YbCoIn5 (P4/mmm): theory against experiment

### Debye temperature
| source | value | notes |
|---|---|---|
| r²SCAN | 249 K | calculated |
| experiment | 216 K | single crystal, calorimetric, T^3 term of heat-pulse specific heat below about 6 K |

### Lattice constant a
| source | value | notes |
|---|---|---|
| r²SCAN | 4.537 Å | calculated |
| GGA-PBEsol | 4.498 Å | calculated |
| experiment | 4.559 Å | diffraction |

### Volume
| source | value | notes |
|---|---|---|
| GGA-PBEsol | 21.37 Å³/atom | calculated |
| r²SCAN | 21.91 Å³/atom | calculated |
| MACE-MPA-0 (machine-learned potential) | 22.97 Å³/atom | calculated |
| experiment | 22.07 Å³/atom | diffraction |

### Lattice constant c
| source | value | notes |
|---|---|---|
| r²SCAN | 7.434 Å | calculated |
| GGA-PBEsol | 7.391 Å | calculated |
| experiment | 7.433 Å | diffraction |

### Band gap
| source | value | notes |
|---|---|---|
| r²SCAN | 0.00 eV | calculated |
| experiment | 0 eV | a metal, no gap |